Computed values

Crystal	Symmetry	System	Theory	Remark	Result	experiment
Ba3In2O5Se	P4/mmm	neutral Cu interstitial, 33-atom cell	DFT-PBEsol	-	calculated largest spacing between adjacent energy levels near the Fermi level 0.593 eV; calculated occupied-unoccupied gap 0.000 eV	-
Ag2CdS4Si	Pmn21	Cd-site Hf, 1 in 4	DFT-r2SCAN	-	calculated largest spacing between adjacent energy levels near the Fermi level 1.690 eV; calculated occupied-unoccupied gap 0.084 eV	undoped Ag2CdS4Si (Pmn21): band gap = 2.56 eV (powder, diffuse reflectance)
CaCo2P2	P3221	Rh substituting for Co (site 2 of 2), 1 in 12	DFT-HSE06	doubtful: the k-points may have missed a band edge, or a crossing of bands	calculated largest spacing between adjacent energy levels near the Fermi level 0.752 eV; calculated occupied-unoccupied gap 0.752 eV	-
potassium cadmium nitride K2CdN12	C2/m	neutral Cd self-interstitial, 45-atom cell	DFT-HSE06	-	calculated largest spacing between adjacent energy levels near the Fermi level 3.516 eV; calculated occupied-unoccupied gap 3.516 eV	-
M-type lutetium orthotantalate	C2/c	Lu-site Cr, 1 in 4	DFT-HSE06	-	calculated largest spacing between adjacent energy levels near the Fermi level 4.356 eV; calculated occupied-unoccupied gap 4.356 eV; net spin magnetization integrated over the cell 3 Bohr magnetons; highest spin magnetic moment among all atomic sites 2.604 Bohr magnetons	-
Ba2ZnAs2	C2/c	Ga substituting for Zn, 1 in 6	DFT (LDA)	-	calculated largest spacing between adjacent energy levels near the Fermi level 0.777 eV; calculated occupied-unoccupied gap 0.000 eV	-
sodium manganese tin bromide Na2MnSnBr6	R3	-	HISS	-	calculated largest spacing between adjacent energy levels near the Fermi level 3.857 eV; calculated occupied-unoccupied gap 3.857 eV; highest spin magnetic moment among all atomic sites 4.680 Bohr magnetons	-
BLiO3Zn	P-1	B-site Ge (site 2 of 2), 1 in 8	DFT-HSE06	doubtful	calculated largest spacing between adjacent energy levels near the Fermi level 2.122 eV	-
ordered HfS0.75Se1.25	Pm	-	mBEEF	-	calculated largest spacing between adjacent energy levels near the Fermi level 0.942 eV; calculated occupied-unoccupied gap 0.942 eV	-
Cd3HgS2Te2	R3m	I substituting for Te (next to 1 Cd and 3 Hg), 1 in 8	DFT-HSE06	-	calculated largest spacing between adjacent energy levels near the Fermi level 0.563 eV; calculated occupied-unoccupied gap 0.000 eV	-
Cl4H2O2Rb2Se	Cmc21	-	r2SCANh	-	calculated largest spacing between adjacent energy levels near the Fermi level 3.718 eV; calculated occupied-unoccupied gap 3.718 eV	-
calcium zinc oxide Ca2ZnO3	Cmc21	-	DFT-HSE06	-	calculated largest spacing between adjacent energy levels near the Fermi level 4.089 eV; calculated occupied-unoccupied gap 4.089 eV	-
ordered Hf0.2Ti0.8S2	P-3m1	-	HSE06+D3(BJ)	-	calculated largest spacing between adjacent energy levels near the Fermi level 0.822 eV; calculated occupied-unoccupied gap 0.822 eV	-
ClF3Sn2	P213	Cl-site S, 1 in 4	HSE12s	-	calculated largest spacing between adjacent energy levels near the Fermi level 3.406 eV; calculated occupied-unoccupied gap 0.000 eV; net spin magnetization integrated over the cell 1 Bohr magnetons; highest spin magnetic moment among all atomic sites 0.493 Bohr magnetons	-
CaMgSc4O8	R3m	-	r2SCAN+rVV10	-	calculated largest spacing between adjacent energy levels near the Fermi level 4.367 eV; calculated occupied-unoccupied gap 4.367 eV	-
rubidium tin arsenide Rb2SnAs2	Ibam	-	DFT-HSE06	-	calculated largest spacing between adjacent energy levels near the Fermi level 1.473 eV; calculated occupied-unoccupied gap 1.473 eV	-
CsMg2Zn2As3	P-4m2	neutral Cs interstitial, 32-atom cell	GAM	-	calculated largest spacing between adjacent energy levels near the Fermi level 0.549 eV; calculated occupied-unoccupied gap 0.000 eV	-
Si4CGe3	Pmm2	Sn substituting for C, 1 in 4	PBE0-1/3	-	calculated largest spacing between adjacent energy levels near the Fermi level 1.548 eV; calculated occupied-unoccupied gap 1.548 eV	-
Cs2SiF6	Fm-3m	-	DFT-HSE06	-	calculated largest spacing between adjacent energy levels near the Fermi level 9.096 eV; calculated occupied-unoccupied gap 9.096 eV	-
2H-gallium monoarsenide	-	Ga-site Ag, 1 in 18	DFT-PBEsol	-	calculated largest spacing between adjacent energy levels near the Fermi level 0.204 eV; calculated occupied-unoccupied gap 0.000 eV	undoped GaAs (F-43m): band gap = 1.43 eV (bulk)
Cd7HgSe7Te	Cm	neutral Cd vacancy (site 2 of 7), 32-atom cell	DFT-HSE06	-	calculated largest spacing between adjacent energy levels near the Fermi level 1.156 eV; calculated occupied-unoccupied gap 0.000 eV	-
gallium aluminum nitride Ga2AlN3	P31m	Ga-site In (site 1 of 2), 1 in 12	DFT-HSE06	-	calculated largest spacing between adjacent energy levels near the Fermi level 3.637 eV; calculated occupied-unoccupied gap 3.637 eV	Ga2AlN3 (alloy, P63mc): band gap = 4.09 eV (film, photoluminescence peak)
As2BaO8Zr	P-3	-	DD-r2SCANH	-	calculated largest spacing between adjacent energy levels near the Fermi level 7.852 eV; calculated occupied-unoccupied gap 7.852 eV	-
AlF7MgNa2 weberite	-	-	r2SCAN+D4	-	calculated largest spacing between adjacent energy levels near the Fermi level 7.865 eV; calculated occupied-unoccupied gap 7.865 eV	-
copper(I) tetracyanoborate	P-43m	N-site Ga, 1 in 16	DD-RSH-CAM	-	calculated largest spacing between adjacent energy levels near the Fermi level 4.565 eV; calculated occupied-unoccupied gap 4.565 eV; net spin magnetization integrated over the cell 2 Bohr magnetons; highest spin magnetic moment among all atomic sites 0.794 Bohr magnetons	-
CaPS3	-	P-site Se in a sheet, 1 in 6	PBEsol+D3(BJ)	doubtful: the cell's symmetry or starting geometry may have kept it from a lower structure	calculated largest spacing between adjacent energy levels near the Fermi level 1.097 eV; calculated occupied-unoccupied gap 0.121 eV	-
AgGeRhS4	Imma	neutral Rh-site vacancy, 28-atom cell	DFT-r2SCAN	doubtful: the moment doesn't fit the electron count, so bands are partly filled on this k-mesh	calculated largest spacing between adjacent energy levels near the Fermi level 0.444 eV; calculated occupied-unoccupied gap 0.000 eV	-
ordered Ga0.75Al0.25N	Fmm2	neutral N-site vacancy (site 1 of 4), 32-atom cell	DFT-HSE06	-	calculated largest spacing between adjacent energy levels near the Fermi level 2.141 eV; calculated occupied-unoccupied gap 0.703 eV; net spin magnetization integrated over the cell 1 Bohr magnetons; highest spin magnetic moment among all atomic sites 0.095 Bohr magnetons	Ga0.75Al0.25N (alloy): optical gap = 4.2 eV (film, nanostructure, 10 K, approximate absorption edge, waveguide layer in GaN quantum dot heterostructure, photoluminescence excitation)
AlH6IO4	C2/c	I-site Se, 1 in 4	DFT-HSE06	-	calculated largest spacing between adjacent energy levels near the Fermi level 2.849 eV; calculated occupied-unoccupied gap 1.774 eV; net spin magnetization integrated over the cell 1 Bohr magnetons; highest spin magnetic moment among all atomic sites 0.567 Bohr magnetons	-
ilmenite-type magnesium metagermanate	R-3	-	DD-r2SCANH	-	calculated largest spacing between adjacent energy levels near the Fermi level 7.409 eV; calculated occupied-unoccupied gap 7.409 eV	MgGeO3 (Pbca): optical gap = 5.68 eV (polycrystal, 295 K, diffuse reflectance)
CsCdVCl6	P312	-	DFT-HSE06	doubtful	calculated largest spacing between adjacent energy levels near the Fermi level 2.883 eV	-
chalcopyrite silver aluminium diselenide	-	Ag-site Ta, 1 in 10	DFT-HSE06	-	calculated largest spacing between adjacent energy levels near the Fermi level 1.583 eV; calculated occupied-unoccupied gap 0.155 eV; net spin magnetization integrated over the cell 4 Bohr magnetons; highest spin magnetic moment among all atomic sites 2.005 Bohr magnetons	undoped AgAlSe2 (I-42d): band gap = 2.55 eV